DFT results

Crystal & Symmetry & Case & Theory & Remark & Result & experimental value \\
\hline
TaNbMo$_2$Se$_8$ & - & 2D form & GFN1-xTB (tight binding) & doubtful: the gap is so narrow that the bands may be crossed or inverted & calculated smallest direct gap 0.036 eV & - \\
monoclinic Mg$_3$Cd$_3$Zn$_2$S$_8$ & C2/m, monoclinic & at 6 GPa & vdW-DF-cx & - & hole mass (harmonic mean over directions) 0.511 m_e & - \\
cubic hafnia & Fm$\bar{3}$m, cubic & - & HSE06@PBE & - & calculated band gap 5.55 eV & HfO2 (monoclinic, P21/c): band gap = 5.7 eV \\
tetragonal zirconium titanate & I$\bar{4}$m2, tetragonal & +1% uniaxial strain along [110] & r2SCAN & - & calculated band gap 2.63 eV & unstrained ZrTiO4 (alloy, Pbcn): band gap = 3.65 eV (diffuse reflectance at room temperature) \\
CoCu9Al2 & P-3m1 & at 2.5 GPa & PBEsol & - & volume 11.5 Å³/atom & - \\
rock-salt potassium chloride & Fm$\bar{3}$m, cubic & -1.2% biaxial strain in the (001) plane & PBE & - & volume 31.9 Å³/atom & unstrained KCl (Fm-3m): volume = 31.15 Å³/atom (diffraction) \\
Cr2MoN3 & P-3m1 & - & SevenNet-0 (machine-learned potential) & - & formation energy -0.43 eV/atom & - \\
tetragonal TiCoPtAl & P4mm, tetragonal & - & PBE & - & volume 14.1 Å³/atom & - \\
wurtzite mercury telluride & - & - & r2SCAN & - & bulk modulus 40 GPa & HgTe (zincblende, F-43m): bulk modulus = 42.3 GPa \\
tetragonal MgSn$_3$O$_4$ & P4mm, tetragonal & - & PBE0@PBE & - & calculated band gap 2.32 eV & - \\
rhombohedral Mg$_2$Cd$_2$Zn$_3$Te$_7$ & R3m, rhombohedral & - & SevenNet-0+D3(BJ) (machine-learned potential) & - & elastic constant C44 9.82 GPa; Poisson's ratio (Hill average) 0.376; longitudinal speed of sound in a polycrystal 3.379 km/s; transverse speed of sound in a polycrystal 1.509 km/s; elastic Debye temperature 160.8 K & - \\
VNi4ZnO8 & F-43m & - & r2SCAN & - & net magnetic moment 0.50 μB/atom & - \\
tetragonal Hg$_3$ZnTe$_4$ & P$\bar{4}$m2, tetragonal & - & PET-OMAD-S (machine-learned potential) & - & volume 32.9 Å³/atom & - \\
monoclinic Cs$_4$TlF$_5$ & C2/m, monoclinic & - & rev-vdW-DF2 & - & hole mass (harmonic mean over directions) 7.227 m_e & - \\
monoclinic TiYTa$_2$O$_8$ & C2, monoclinic & - & SevenNet-l3i5 (machine-learned potential) & - & bulk modulus 119 GPa & - \\
SnZn2S3 & I4/mmm & - & PBE & - & density 4.894 g/cm³; mean distance to the nearest neighbour 2.527 Å; lattice constant a 3.859 Å; lattice constant c 15.76 Å; mean distance from the Zn site to its 6 nearest neighbours 2.675 Å & - \\
HfZr2TiN4 & Pmm2 & - & r2SCAN & - & formation energy -1.90 eV/atom & - \\
MoTe2 & - & sheet, +1.6% uniaxial strain in its plane, at right angles to a shortest lattice vector & PBE & - & mean electron effective mass 0.53 m_e & - \\
Cu3Zn & R-3m & - & LDA & - & volume 11.4 Å³/atom & - \\
trigonal CdZn$_2$S$_3$ & P3m1, trigonal & - & PBE & - & volume 22.0 Å³/atom & - \\
NbZrSi2O8 & P-4m2 & - & optB88-vdW & doubtful: it includes the strain energy of another functional's geometry & formation energy -2.70 eV/atom & - \\
CdI2-type nickel dioxide & - & -0.75% biaxial strain in the (0001) plane & PET-OMAD-S+D3(BJ) (machine-learned potential) & - & energy relative to the unstrained cell 1.399 meV/atom; mean in-plane stress, positive in tension -3.117 GPa & - \\
tetragonal SnGeSi$_6$ & P$\bar{4}$2m, tetragonal & +0.75% uniaxial strain along [110] & HSE06@PBE & - & calculated band gap 0.66 eV & - \\
wurtzite BP & P63mc & at 10 GPa & WC & - & volume 11.2 Å³/atom & BP (F-43m) at ambient pressure: volume = 11.77 Å³/atom (diffraction) \\
rhombohedral LaY$_4$N$_5$ & R$\bar{3}$m, rhombohedral & +2% biaxial strain in the (0001) plane & PBE & - & volume 16.0 Å³/atom & - \\
hexagonal TaWS$_4$ & P$\bar{6}$m2, hexagonal & - & rVV10 & - & density of states within about 0.2 eV of the Fermi level 0.408 states/eV per atom & - \\
tetragonal TiWO$_5$ & I4mm, tetragonal & at 20 GPa & PBEsol & - & volume 13.9 Å³/atom & - \\
24R-zinc sulphide & - & +1% uniaxial strain along [0001] & PBEsol & - & hole mass (harmonic mean over directions) 0.406 m_e; energy relative to the unstrained cell 0.635 meV/atom; uniaxial stress, positive in tension 1.211 GPa & unstrained ZnS (phase not stated): hole mass = 0.57 m_e (weighted average) \\
defect chalcopyrite CdGa2Te4 & I-4 & +1.5% uniaxial strain along [001] & PBEsol & - & energy relative to the unstrained cell 0.612 meV/atom; uniaxial stress, positive in tension 0.439 GPa & - \\
orthorhombic PdFe$_2$Pt$_4$Ni$_5$ & Pmm2, orthorhombic & - & MACE-MPA-0 (machine-learned potential) & - & formation energy -0.14 eV/atom & - \\
high tridymite (silica) & - & - & rigid-ion Morse (force field) & - & volume 17.0 Å³/atom & volume = 15.23 Å³/atom (diffraction) \\
tetragonal Cu$_2$CdTiTe$_4$ & I$\bar{4}$2m, tetragonal & -0.5% uniaxial strain along [110] & GLLB-SC & - & calculated smallest direct gap 1.042 eV & - \\